DFT results

Within PET-OMat-S+D3(BJ) (machine-learned potential), orthorhombic AsGeSe [Pnna, orthorhombic] (uniaxial strain ∥ [010]: +2.25%) is found to have a volume per atom of 25.4 Å³ per atom. When unstrained AsGeSe (Pnna) is measured, the volume is 24.94 Å³/atom (diffraction).
triclinic AgBr<sub>3</sub>Cl<sub>3</sub>Na<sub>2</sub>Tl [P1, triclinic] was studied in HSE06 (remark: doubtful: the cell may not be fully relaxed), where its computed band gap equals 1.52 eV.
Within QSGW, hexagonal BN ([11-20]–[0001] shear strain: +2.4%) (remark: doubtful: the step to a band edge, which was taken from another method's bands, may not hold here) is found to have a computed lowest direct band-gap energy E<sub>dir</sub> of 7.352 eV. Measurements on BN (hexagonal (h-BN), P63/mmc) find a smallest direct gap of 6.45 eV (film, doped, 300 K, photocurrent excitation spectroscopy).
orthorhombic CdLa<sub>2</sub>O<sub>2</sub> [Fmmm, orthorhombic] was studied in PET-OMat-S (machine-learned potential), where its volume per atom equals 23.1 Å³ per atom.
Within WC, orthorhombic CuMoPtTi [Pmmm, orthorhombic] is found to have a ΔE<sub>f</sub> of -0.30 eV per atom.
CsAuClF2 [C2/m] was studied in r2SCAN, where its direction-averaged optical dielectric constant equals 2.512 and its isotropically averaged refractive index n(λ → ∞) equals 1.585.
Within r2SCAN, orthorhombic Pd<sub>4</sub>TaTiZn<sub>2</sub> [Cmmm, orthorhombic] is found to have a density of 10.99 g/cc, an average nearest-neighbor distance of 2.743 angstrom, an a of 5.579 angstrom, a b lattice parameter of 7.626 angstrom, a c of 5.576 angstrom and an avg. distance from Ti to its 12 NNs of 2.758 angstrom.
monoclinic CdPt<sub>2</sub>Si<sub>2</sub> [C2/m, monoclinic] (at the lattice parameters of MgPt<sub>2</sub>Si<sub>2</sub>) was studied in r2SCAN, where its average nearest-neighbor distance equals 2.494 angstrom and its mean Cd-site bond distance (CN = 18) equals 3.221 angstrom.
Within EAM (force field), tetragonal Au<sub>6</sub>MgPd [I4/mmm, tetragonal] is found to have a bulk elastic modulus of 146 GPa.
tetragonal Mo<sub>5</sub>V<sub>3</sub> [P4/mmm, tetragonal] ((001) biaxial strain, ε<sub>∥</sub> = -1.5%, ε<sub>⊥</sub> = 0) was studied in PBEsol, where its lowest Γ-point phonon frequency excluding acoustic modes (imaginary reported as negative) equals 74.78 cm⁻¹.
Within r2SCAN, monoclinic GeIn<sub>4</sub>O<sub>8</sub> [C2/m, monoclinic] is found to have an average distance from the In site to its first coordination shell of 2.125 angstrom.
orthorhombic Cd<sub>3</sub>SeTe<sub>2</sub> [Imm2, orthorhombic] was studied in HSE06, where its computed band gap equals 1.37 eV.
rhombohedral PdS<sub>2</sub>Sn [R-3m, rhombohedral] was studied in BLYP, where its average DOS within approximately ±0.2 eV of the Fermi level equals 0.756 states/eV per atom and its Fermi-surface average of v<sub>F</sub> equals 5.110 10⁵ m/s.
Within LDA, monoclinic ordered Sc<sub>3</sub>Al<sub>0.5</sub>Ga<sub>0.5</sub>Si<sub>2</sub> [C2/m, monoclinic] is found to have a computed band gap of 0.00 eV.
Within r2SCAN, TlKRb₂I₄ [P2/m, monoclinic] is found to have a shortest Tl nearest-neighbour distance of 3.561 angstrom and a longest Tl–X distance (X = first-shell neighbor) of 3.564 angstrom.
Within LDA, BaMg2S3 [P-3m1] is found to have a ΔE<sub>f</sub> of -1.68 eV per atom.
tetragonal NaScSe<sub>2</sub> [I-42d, tetragonal] was studied in PBEsol, where its lowest Γ-point phonon frequency excluding acoustic modes (imaginary reported as negative) equals 54.93 cm⁻¹, its direction-averaged optical dielectric constant equals 5.014, its isotropically averaged refractive index n(λ → ∞) equals 2.239 and its linear birefringence (e-ray index minus o-ray index) equals -0.089.
Within HISS+SOC, trigonal BiCl<sub>6</sub>In [P312, trigonal] is found to have a computed lowest direct band-gap energy E<sub>dir</sub> of 3.944 eV.
Within r2SCAN, tetragonal EuGaRh [P4/nmm, tetragonal] is found to have a bulk elastic modulus of 54 GPa.
Within HSE06, PbHg2Zn2Se5 [I-4m2] is found to have a computed band gap of 1.19 eV.
monoclinic BeHgS<sub>2</sub> [Cm, monoclinic] (under biaxial strain of -0.75% in the (001) plane) was studied in r2SCAN (remark: without LO-TO splitting), where its maximum zone-center phonon frequency (no LO-TO splitting) equals 555 cm⁻¹.
Within PBEsol, K₃FrI₄ [Cmmm, orthorhombic] is found to have a volume per atom of 47.1 Å³ per atom.
tetragonal BaMn<sub>2</sub>Sn<sub>2</sub> [I4/mmm, tetragonal] was studied in PBEsol+SOC, where its average DOS within approximately ±0.2 eV of the Fermi level equals 0.394 states/eV per atom, its maximum local spin moment equals 3.734 μ_B and its largest absolute orbital contribution to an atom's magnetic moment equals 0.017 μ_B.
Within PBEsol+D3(BJ), monoclinic ordered In<sub>0.5</sub>Ga<sub>0.5</sub>S<sub>0.5</sub>Se<sub>0.5</sub> [Pm, monoclinic] is found to have a hole eff. mass (directional harmonic avg.) of 0.313 m₀.